C10H10Cl2CdN6O2 (P-1) / GW (G0W0@PBE) / theoretical minimum direct band gap: 5.277 eV
lithium aluminate (P63/mmc) / M05-2X / theoretical minimum direct band gap: 8.611 eV
Ba2AlBiO6 (barium aluminum bismuth oxide) (Fm-3m) / r2SCAN / theoretical minimum direct band gap: 0.185 eV
C10H2Cl2O2S2 (P21/c), at 4 GPa / HSE06+D3(BJ) / theoretical minimum direct band gap: 1.055 eV
C8H6CrSe4 (P-1) / r2SCAN / theoretical minimum direct band gap: 1.909 eV
CuNbO3 (copper niobium oxide) (P21/c), +2% biaxial strain in the (001) plane / r2SCAN / theoretical minimum direct band gap: 0.999 eV [observed: unstrained CuNbO3 (C2/m): smallest direct gap = 2.09 eV (powder, diffuse reflectance)]
stannite copper cadmium germanium selenide (I-42m), +2% biaxial strain in the (001) plane / rSCAN (remark: doubtful: the gap is so narrow that the bands may be crossed or inverted) / theoretical minimum direct band gap: 0.016 eV [observed: unstrained Cu2CdGeSe4 (α, stannite type, I-42m): band gap = 1.29 eV]
InSbSe2 (C2/m) / sX-LDA / theoretical minimum direct band gap: 0.651 eV
C4O2Se4 (P21/c), +1.5% biaxial strain in the (010) plane, other dimensions held / rVV10 / theoretical minimum direct band gap: 2.331 eV
trirutile zinc tantalate / r2SCAN / theoretical minimum direct band gap: 3.392 eV [observed: ZnTa2O6 (Pbcn): band gap = 4.36 eV]
C9H5N (P-1) / AK13 / theoretical minimum direct band gap: 3.204 eV
BaSn3S4 (barium tin sulfide) (Cmmm) / HSEsol / theoretical minimum direct band gap: 0.312 eV
zinc metastannate (P4/mbm) / HSE06 / theoretical minimum direct band gap: 2.355 eV / median of the optical transition energies: 8.917 eV [observed: ZnSnO3 (R-3): band gap = 3.7 eV (powder, optical absorption)]
K2PdMg2Cl8 (potassium palladium magnesium chloride) (C2/m) / HSE06 / theoretical minimum direct band gap: 3.537 eV / hole eff. mass (directional harmonic avg.): 2.881 m0
Ca3Y3As2PS3 (Cm) / r2SCAN / theoretical minimum direct band gap: 1.459 eV
Mg3Al2S6 (magnesium aluminum sulfide) (R3) / AK13 / theoretical minimum direct band gap: 4.624 eV